Simulation summary

Formula & Symmetry & System & Functional & Remark & Calculated band gap [eV] & expt. \\
\hline
(11-20) Sn3CGe2 surface & P3m1 & 8.1 Å film & PBEsol & doubtful: the gap is so narrow that the bands may be crossed or inverted & 0.1 & - \\
alpha-SnO & P4/nmm & sheet, 2 layers & PBE+D3(BJ) & - & 1.0 & SnO (P4/nmm): optical gap = 4.2 eV (nanostructure, 1 layer, electron energy-loss onset) \\